We ran PET-OMAD-S (machine-learned potential) on Pb3ZnTe4 (space group C2/m) (remark: without LO-TO splitting) and found that its highest optical phonon frequency at Γ is 116 cm-1. We ran SevenNet-0 (machine-learned potential) on NbCo3Al2 (space group P4/mmm) (under 10 GPa) (remark: without LO-TO splitting) and found that its highest optical phonon frequency at Γ is 384 cm-1. We ran PET-OMat-S (machine-learned potential) on PtTe2 (space group Pnnm) (remark: without LO-TO splitting) and found that its highest optical phonon frequency at Γ is 155 cm-1. We ran vdW-DF3-opt2 on LaMg6In2 (space group P4/mmm) (remark: without LO-TO splitting) and found that its highest optical phonon frequency at Γ is 252 cm-1. We ran PBEsol on V3Mo5 (space group P4/mmm) (under 4 GPa) (remark: without LO-TO splitting) and found that its highest optical phonon frequency at Γ is 316 cm-1. We ran PET-OMat-S (machine-learned potential) on In6NP2As3 (space group P3m1) (remark: without LO-TO splitting) and found that its highest optical phonon frequency at Γ is 477 cm-1. We ran HSE06 on NbIr (space group Cmmm) (remark: without LO-TO splitting) and found that its highest optical phonon frequency at Γ is 232 cm-1. When Co2TaAl3 (space group Cmmm) is calculated with r²SCAN (remark: without LO-TO splitting), the highest optical phonon frequency at Γ is 405 cm-1. We ran MACE-MPA-0 (machine-learned potential) on epsilon-Ti2N (space group P42/mnm) (-2% biaxial strain in the (110) plane) (remark: without LO-TO splitting) and found that its highest optical phonon frequency at Γ is 612 cm-1. When MnPSe (space group Pmn21) is calculated with PBEsol (remark: without LO-TO splitting), the highest optical phonon frequency at Γ is 433 cm-1. When hexagonal WN (space group P-6m2) (sheared by +2.25% between the [0001] and [1-100] axes) is calculated with HISS (remark: without LO-TO splitting), the highest optical phonon frequency at Γ is 539 cm-1. We ran PBEsol on MgHf3C4 (space group Pm-3m) (remark: without LO-TO splitting) and found that its highest optical phonon frequency at Γ is 564 cm-1. We ran MACE-MPA-0 (machine-learned potential) on InGa2AlO6 (space group R-3) (remark: without LO-TO splitting) and found that its highest optical phonon frequency at Γ is 659 cm-1. We ran r²SCAN on Au2AgNiIn2 (space group C2) (+3% equibiaxial strain in (010)) (remark: without LO-TO splitting) and found that its highest optical phonon frequency at Γ is 199 cm-1. We ran r²SCAN on TaNiGa (space group F-43m) (-1% equibiaxial strain in (001)) (remark: without LO-TO splitting) and found that its highest optical phonon frequency at Γ is 280 cm-1. When SrCu2O2 (space group I41/amd) (uniaxial strain ε = -0.8% along [110]) is calculated with r²SCAN (remark: without LO-TO splitting), the highest optical phonon frequency at Γ is 609 cm-1. When LaPtSn (space group P-6m2) (-2.4% equibiaxial strain in (11-20)) is calculated with r²SCAN (remark: without LO-TO splitting), the highest optical phonon frequency at Γ is 176 cm-1. We ran r²SCAN on ZnBe4Se2Te3 (space group I-4m2) (remark: without LO-TO splitting) and found that its highest optical phonon frequency at Γ is 540 cm-1. When Ga2AlPSb2 (space group Imm2) is calculated with r²SCAN (remark: without LO-TO splitting), the highest optical phonon frequency at Γ is 376 cm-1. We ran PBEsol on KTlSeS (space group Ima2) (uniaxial strain ε = +0.75% along [010]) (remark: without LO-TO splitting) and found that its highest optical phonon frequency at Γ is 268 cm-1. When GaSe (P63/mmc) is measured, the highest zone-centre phonon is 306.4 cm⁻¹ (hexagonal layered (beta), single crystal, Raman scattering). When β-GaSe is calculated with HSE06+D3 (remark: without LO-TO splitting), the highest optical phonon frequency at Γ is 312 cm-1. We ran PBEsol on AuSn (space group P6/mmm) (on the lattice of CuSn) (remark: without LO-TO splitting) and found that its highest optical phonon frequency at Γ is 248 cm-1. We ran LDA on YAl2 (space group P6/mmm) (+2% (0001) biaxial strain, out-of-plane dimension fixed) (remark: without LO-TO splitting) and found that its highest optical phonon frequency at Γ is 339 cm-1. We ran PBEsol on Au4SbPBi2 (space group I-4) (remark: without LO-TO splitting) and found that its highest optical phonon frequency at Γ is 420 cm-1. When SiSn (space group P63mc) is calculated with HSE06 (remark: without LO-TO splitting), the highest optical phonon frequency at Γ is 360 cm-1. We ran optB88-vdW on CaPb2Br6 (space group R-3m) (remark: without LO-TO splitting) and found that its highest optical phonon frequency at Γ is 212 cm-1. When Sr2NbO4 (space group I4/mmm) (uniaxial strain ε = +2% along [110]) is calculated with HSEsol (remark: without LO-TO splitting), the highest optical phonon frequency at Γ is 629 cm-1. When D022 VPt3 (+1% equibiaxial strain in (100)) is calculated with r²SCAN (remark: without LO-TO splitting), the highest optical phonon frequency at Γ is 187 cm-1. We ran r²SCAN on Cu2SnSSe2 (space group Cmc21) (remark: without LO-TO splitting) and found that its highest optical phonon frequency at Γ is 285 cm-1. When Sr2Zn3CdO6 (space group C2) is calculated with SevenNet-l3i5 (machine-learned potential) (remark: without LO-TO splitting), the highest optical phonon frequency at Γ is 577 cm-1. When GaAlN2 (space group R3m) (+2% equibiaxial strain in (0001)) is calculated with PBEsol (remark: without LO-TO splitting), the highest optical phonon frequency at Γ is 694 cm-1. When Cu3Au-type PdCu3 (under 4.5 GPa) is calculated with MEAM (force field) (remark: without LO-TO splitting), the highest optical phonon frequency at Γ is 227 cm-1.